{"compound": "Na3SbS2Se2", "space_group": "#42", "method": "DFT (r2SCAN)", "cell length a [Å]": 9.756, "lattice parameter b [Å]": 10.80, "c-axis length [Å]": 7.615, "ρ [g cm⁻³]": 3.417, "avg. NN distance r_NN [Å]": 2.590, "mean separation ⟨d⟩ between sodium and its 6 closest neighbors [Å]": 3.107}
{"compound": "BaGeAs2O8", "space_group": "C2/m", "system": "+1% biaxial strain in the (001) plane", "method": "hybrid DFT (HSE06)", "cell length a [Å]": 8.265, "lattice parameter b [Å]": 5.369, "c-axis length [Å]": 7.798, "ρ [g cm⁻³]": 4.693, "out-of-plane strain ε_⊥ for the (001) orientation [%]": -0.501}
{"compound": "α-silver gallium oxide", "method": "DFT (r2SCAN)", "cell length a [Å]": 2.984, "c-axis length [Å]": 18.63, "ρ [g cm⁻³]": 7.270, "avg. NN distance r_NN [Å]": 2.020, "mean separation ⟨d⟩ between gallium and its 6 closest neighbors [Å]": 1.993, "experiment": "a = 2.989, c = 18.534 Å (3-layer polytype, powder)"}
{"compound": "Y2Se3 (yttrium sesquiselenide)", "space_group": "#12", "system": "+3% biaxial strain in the (001) plane", "method": "hybrid DFT (HSE06)", "cell length a [Å]": 7.308, "lattice parameter b [Å]": 12.64, "c-axis length [Å]": 6.932, "ρ [g cm⁻³]": 4.593, "avg. NN distance r_NN [Å]": 2.852, "min. Y–1NN distance [Å]": 2.847, "experiment": "unstrained Y2Se3 (Fddd): density 5.13 g/cm³"}
{"compound": "GaInSTe", "space_group": "#6", "method": "DFT (PBEsol)", "cell length a [Å]": 4.803, "lattice parameter b [Å]": 4.053, "c-axis length [Å]": 10.60, "ρ [g cm⁻³]": 5.541, "avg. NN distance r_NN [Å]": 2.534, "conventional unit cell angle β [°]": 91.53}
{"compound": "AlSiCN", "space_group": "#156", "system": "+2.4% biaxial strain in the (0001) plane", "method": "DFT (r2SCAN)", "cell length a [Å]": 3.165, "c-axis length [Å]": 4.979, "ρ [g cm⁻³]": 3.118, "avg. NN distance r_NN [Å]": 1.863, "min. C–1NN distance [Å]": 1.906, "longest C bond length in the first coordination shell [Å]": 2.012}
{"compound": "SnCd4Te5", "space_group": "#44", "method": "hybrid DFT (HSE06)", "cell length a [Å]": 4.652, "lattice parameter b [Å]": 24.22, "c-axis length [Å]": 6.633, "ρ [g cm⁻³]": 5.361, "avg. NN distance r_NN [Å]": 2.865}
{"compound": "LaBaI5", "space_group": "#15", "method": "DFT (r2SCAN)", "cell length a [Å]": 6.465, "lattice parameter b [Å]": 22.36, "c-axis length [Å]": 7.973, "ρ [g cm⁻³]": 5.260, "avg. NN distance r_NN [Å]": 3.345, "conventional unit cell angle β [°]": 93.80}
{"compound": "Fe2YGe2", "space_group": "#139", "method": "DFT (PBEsol)", "cell length a [Å]": 3.935, "ρ [g cm⁻³]": 7.422, "avg. NN distance r_NN [Å]": 2.462, "mean separation ⟨d⟩ between germanium and its 5 closest neighbors [Å]": 2.363, "experiment": "a = 3.968, c = 10.463 Å (ThCr2Si2-type tetragonal, X-ray powder diffraction refinement)"}
{"compound": "rock-salt CaTe", "space_group": "Fm-3m", "method": "DFT (PBEsol)", "cell length a [Å]": 6.292, "ρ [g cm⁻³]": 4.471, "avg. NN distance r_NN [Å]": 3.146, "mean separation ⟨d⟩ between calcium and its 6 closest neighbors [Å]": 3.146, "experiment": "a = 6.356 Å (NaCl type, 298 K), density 4.33 g/cm³ (B1)"}
{"compound": "Ru2WSi", "space_group": "#123", "method": "DFT (r2SCAN)", "cell length a [Å]": 2.858, "c-axis length [Å]": 6.618, "ρ [g cm⁻³]": 12.72, "avg. NN distance r_NN [Å]": 2.549}
{"compound": "Zn2Ni2NbTi", "space_group": "#164", "system": "-2% uniaxial strain along [1-100]", "method": "DFT (r2SCAN)", "cell length a [Å]": 4.198, "c-axis length [Å]": 5.136, "ρ [g cm⁻³]": 8.129, "avg. NN distance r_NN [Å]": 2.465, "min. Ti–1NN distance [Å]": 2.568, "longest Ti bond length in the first coordination shell [Å]": 2.788}
{"compound": "Cd5ZnMgTe7", "space_group": "#8", "system": "at 3 GPa", "method": "hybrid DFT (HSE06)", "cell length a [Å]": 32.10, "lattice parameter b [Å]": 4.489, "c-axis length [Å]": 6.343, "ρ [g cm⁻³]": 5.726, "avg. NN distance r_NN [Å]": 2.719, "min. Cd–1NN distance [Å]": 2.775}
{"compound": "SnSi7", "space_group": "#156", "system": "-2.4% uniaxial strain along [1-100]", "method": "DFT (r2SCAN)", "cell length a [Å]": 3.861, "c-axis length [Å]": 13.07, "ρ [g cm⁻³]": 3.055, "avg. NN distance r_NN [Å]": 2.374, "min. Si–1NN distance [Å]": 2.346, "longest Si bond length in the first coordination shell [Å]": 2.592}
{"compound": "Co2ZrP2", "space_group": "#164", "system": "at 4.5 GPa", "method": "DFT (r2SCAN)", "cell length a [Å]": 3.615, "c-axis length [Å]": 6.005, "ρ [g cm⁻³]": 6.621, "avg. NN distance r_NN [Å]": 2.257, "min. Co–1NN distance [Å]": 2.157, "longest Co bond length in the first coordination shell [Å]": 2.177}
{"compound": "InGa2AlP4", "space_group": "P-4m2", "system": "+1% biaxial strain in the (001) plane", "method": "DFT (r2SCAN)", "cell length a [Å]": 3.970, "c-axis length [Å]": 11.07, "ρ [g cm⁻³]": 3.855, "avg. NN distance r_NN [Å]": 2.401, "min. P–1NN distance [Å]": 2.382, "longest P bond length in the first coordination shell [Å]": 2.525}
{"compound": "Mg6SeS5", "space_group": "#189", "method": "hybrid DFT (HSE06)", "cell length a [Å]": 6.365, "c-axis length [Å]": 6.184, "ρ [g cm⁻³]": 2.947, "avg. NN distance r_NN [Å]": 2.587}
{"compound": "laitakarite (Bi4Se3)", "space_group": "#166", "system": "+1% biaxial strain in the (0001) plane", "method": "r2SCAN+D3(BJ)", "cell length a [Å]": 4.311, "c-axis length [Å]": 40.23, "ρ [g cm⁻³]": 8.255, "avg. NN distance r_NN [Å]": 2.954, "min. Se–1NN distance [Å]": 2.893, "longest Se bond length in the first coordination shell [Å]": 3.092, "experiment": "unstrained Bi4Se3 (hexagonal axes, R-3m): a = 4.27, c = 40 Å (single crystal, X-ray diffraction)"}
{"compound": "Be2MgSeS2", "space_group": "#9", "system": "+2.4% uniaxial strain along [001]", "method": "hybrid DFT (HSE06)", "cell length a [Å]": 6.333, "lattice parameter b [Å]": 11.12, "c-axis length [Å]": 6.493, "ρ [g cm⁻³]": 2.856, "avg. NN distance r_NN [Å]": 2.180, "min. Mg–1NN distance [Å]": 2.417}
{"compound": "NbTa", "space_group": "#227", "method": "DFT (r2SCAN)", "cell length a [Å]": 6.607, "ρ [g cm⁻³]": 12.61, "avg. NN distance r_NN [Å]": 2.861}
{"compound": "Co3Fe2Mn", "space_group": "#123", "system": "+1.2% biaxial strain in the (110) plane", "method": "DFT (r2SCAN)", "cell length a [Å]": 2.849, "c-axis length [Å]": 8.658, "ρ [g cm⁻³]": 8.116, "avg. NN distance r_NN [Å]": 2.441, "min. Co–1NN distance [Å]": 2.419, "longest Co bond length in the first coordination shell [Å]": 3.044}
{"compound": "Cu3N", "space_group": "Pm-3m", "method": "hybrid DFT (HSE06)", "cell length a [Å]": 3.818, "ρ [g cm⁻³]": 6.106, "avg. NN distance r_NN [Å]": 1.909, "mean separation ⟨d⟩ between nitrogen and its 6 closest neighbors [Å]": 1.909, "experiment": "a = 3.81 Å (D0_9), density 5.84 g/cm³ (298 K)"}
{"compound": "HgCd3STe3", "space_group": "#6", "method": "hybrid DFT (HSE06)", "cell length a [Å]": 7.395, "lattice parameter b [Å]": 4.516, "c-axis length [Å]": 7.835, "ρ [g cm⁻³]": 6.046, "avg. NN distance r_NN [Å]": 2.700, "conventional unit cell angle β [°]": 90.09}
{"compound": "Ba4P2O", "space_group": "Cmce", "system": "+1% biaxial strain in the (001) plane", "method": "DFT (r2SCAN)", "cell length a [Å]": 7.242, "lattice parameter b [Å]": 16.79, "c-axis length [Å]": 7.415, "ρ [g cm⁻³]": 4.620, "avg. NN distance r_NN [Å]": 2.890, "min. O–1NN distance [Å]": 2.607}
{"compound": "Cu2MgSiS4", "space_group": "#31", "method": "DFT (r2SCAN)", "cell length a [Å]": 7.543, "lattice parameter b [Å]": 6.406, "c-axis length [Å]": 6.170, "ρ [g cm⁻³]": 3.428, "avg. NN distance r_NN [Å]": 2.215, "min. Cu–1NN distance [Å]": 2.286, "experiment": "a = 7.563, b = 6.448, c = 6.179 Å (single crystal, single-crystal X-ray diffraction, on the paper's own axes), density 3.392 g/cm³ (orthorhombic, from X-ray cell)"}
{"compound": "C2ClNO", "space_group": "P-1", "system": "at 3 GPa", "method": "r2SCAN+D3(BJ)", "cell length a [Å]": 3.616, "lattice parameter b [Å]": 6.318, "c-axis length [Å]": 6.525, "ρ [g cm⁻³]": 2.091, "avg. NN distance r_NN [Å]": 1.281, "min. Cl–1NN distance [Å]": 1.721}
{"compound": "AlGaB2As4", "space_group": "#38", "method": "hybrid DFT (HSE06)", "cell length a [Å]": 3.652, "lattice parameter b [Å]": 7.300, "c-axis length [Å]": 10.79, "ρ [g cm⁻³]": 4.825, "avg. NN distance r_NN [Å]": 2.214}
{"compound": "Cd3Mg2S5", "space_group": "#166", "system": "+2% biaxial strain in the (10-10) plane", "method": "DFT (r2SCAN)", "cell length a [Å]": 3.769, "c-axis length [Å]": 47.41, "ρ [g cm⁻³]": 4.588, "avg. NN distance r_NN [Å]": 2.654, "min. Mg–1NN distance [Å]": 2.619, "longest Mg bond length in the first coordination shell [Å]": 2.673}
{"compound": "CrTi4", "space_group": "#87", "method": "DFT (PBEsol)", "cell length a [Å]": 7.085, "c-axis length [Å]": 3.068, "ρ [g cm⁻³]": 5.250, "avg. NN distance r_NN [Å]": 2.549, "min. Cr–1NN distance [Å]": 2.549, "longest Cr bond length in the first coordination shell [Å]": 2.549}
{"compound": "Cd2Pb4S3Se3", "space_group": "#12", "system": "+0.75% uniaxial strain along [010]", "method": "hybrid DFT (HSE06)", "cell length a [Å]": 7.272, "lattice parameter b [Å]": 12.60, "c-axis length [Å]": 7.276, "ρ [g cm⁻³]": 7.398, "avg. NN distance r_NN [Å]": 2.838, "min. Pb–1NN distance [Å]": 2.907}
{"compound": "Ga4CdP4Se", "space_group": "#160", "system": "-0.5% uniaxial strain along [0001]", "method": "DFT (r2SCAN)", "cell length a [Å]": 3.910, "c-axis length [Å]": 48.91, "ρ [g cm⁻³]": 4.572, "avg. NN distance r_NN [Å]": 2.386, "min. P–1NN distance [Å]": 2.368, "longest P bond length in the first coordination shell [Å]": 2.485}
{"compound": "Ni3IrCo5", "space_group": "#157", "method": "DFT (r2SCAN)", "cell length a [Å]": 4.342, "c-axis length [Å]": 6.150, "ρ [g cm⁻³]": 10.96, "avg. NN distance r_NN [Å]": 2.472}